At the r2SCAN meta-GGA level, orthorhombic Ni6Fe5Ge (#71) shows a maximum local moment m_max of 3.03 Bohr magnetons, a μ0M of 1.54 T, a magnitude of the spin polarisation of the Fermi-level density of states of 42 % and an energy gain of the FM state over the most stable alternative spin configuration of 45 meV per magnetic atom.
According to r2SCAN meta-GGA, monoclinic IrBiO4 (#15) has a maximum local moment m_max of 0.53 Bohr magnetons, a μ0M of 0.00 T, a magnitude of the spin polarisation of the Fermi-level density of states of 0.00 % and an energy gain of the FM state over the most stable alternative spin configuration of -10 meV per magnetic atom.
According to r2SCAN meta-GGA, YMnO3 (P63cm) (remark: the magnetic order is undecided) has a maximum local moment m_max of 3.17 Bohr magnetons, a μ0M of 0.25 T and an energy gain of the FM state over the most stable alternative spin configuration of -39 meV per magnetic atom. Measurements on YMnO3 (P63cm) find an ordered moment of 2.9 μB (hexagonal, for Mn, 30 K, neutron powder diffraction). Measurements on YMnO3 (hexagonal, P63cm) find a saturation moment per atom of 0.04 μB (in a saturating field, average per Mn over oxygen-deficient strained film on Al2O3 with coexisting ferromagnetic and antiferromagnetic regions, SQUID magnetometry).
According to r2SCAN meta-GGA, orthorhombic Al4FeY (#51) has a maximum local moment m_max of 1.35 Bohr magnetons, a μ0M of 0.00 T, a magnitude of the spin polarisation of the Fermi-level density of states of 0.00 % and an energy gain of the FM state over the most stable alternative spin configuration of -33 meV per magnetic atom.
According to r2SCAN meta-GGA, rhombohedral Co2Mn5 (#166) has a maximum local moment m_max of 3.48 Bohr magnetons, a μ0M of 0.00 T and a magnitude of the spin polarisation of the Fermi-level density of states of 0.00 %.
According to r2SCAN meta-GGA, hexagonal IrMn3 (#194) has a maximum local moment m_max of 3.75 Bohr magnetons, a μ0M of 0.83 T, a magnitude of the spin polarisation of the Fermi-level density of states of 33 % and an energy gain of the FM state over the most stable alternative spin configuration of -333 meV per magnetic atom. When IrMn3 (L12 (AuCu3 type), Pm-3m) is measured, the ordered moment is 2.6 μB (for Mn).
According to r2SCAN meta-GGA, Ti3InO (Pm-3m) (remark: the magnetic order is undecided) has a maximum local moment m_max of 0.62 Bohr magnetons, a μ0M of 0.49 T, a magnitude of the spin polarisation of the Fermi-level density of states of 15 % and an energy gain of the FM state over the most stable alternative spin configuration of 4 meV per magnetic atom.
At the r2SCAN meta-GGA level, triclinic VMnBiO5 (#2) shows a maximum local moment m_max of 4.05 Bohr magnetons, a μ0M of 0.00 T and an energy gain of the FM state over the most stable alternative spin configuration of -3 meV per magnetic atom.
According to r2SCAN+rVV10, hexagonal Nb3TaTe8 (#187) (remark: the magnetic order is undecided) has a maximum local moment m_max of 0.59 Bohr magnetons, a μ0M of 0.00 T, a magnitude of the spin polarisation of the Fermi-level density of states of 5 % and an energy gain of the FM state over the most stable alternative spin configuration of 0.0 meV per magnetic atom.
According to r2SCAN meta-GGA, triclinic WSn8Ga7F40 (#2) (remark: the magnetic order is undecided) has a maximum local moment m_max of 1.44 Bohr magnetons, a μ0M of 0.04 T and an energy gain of the FM state over the most stable alternative spin configuration of 0.0 meV per magnetic atom.
According to r2SCAN meta-GGA, V2Fe7 (P-3m1) has a maximum local moment m_max of 2.67 Bohr magnetons, a μ0M of 1.43 T and a magnitude of the spin polarisation of the Fermi-level density of states of 6 %.
At the r2SCAN+U level, triclinic MgMn2P2O8 (#2) shows a maximum local moment m_max of 4.21 Bohr magnetons, a μ0M of 0.00 T and an energy gain of the FM state over the most stable alternative spin configuration of -4 meV per magnetic atom.
According to r2SCAN meta-GGA, hexagonal Sc3O (#182) has a maximum local moment m_max of 0.21 Bohr magnetons, a μ0M of 0.00 T, a magnitude of the spin polarisation of the Fermi-level density of states of 0.00 % and an energy gain of the FM state over the most stable alternative spin configuration of -5 meV per magnetic atom.
According to r2SCAN meta-GGA, A-site-ordered spinel Cr4InLiS8 has a maximum local moment m_max of 2.78 Bohr magnetons, a μ0M of 0.53 T and an energy gain of the FM state over the most stable alternative spin configuration of 6 meV per magnetic atom.
According to r2SCAN meta-GGA, tetragonal Zn7Cd8HfSi16P32 (#82) has a maximum local moment m_max of 0.50 Bohr magnetons and a μ0M of 0.02 T.
According to r2SCAN meta-GGA, tetragonal NbMn31N32 (#139) has a maximum local moment m_max of 3.48 Bohr magnetons, a μ0M of 0.08 T, a magnitude of the spin polarisation of the Fermi-level density of states of 6 % and an energy gain of the FM state over the most stable alternative spin configuration of -108.7 meV per magnetic atom.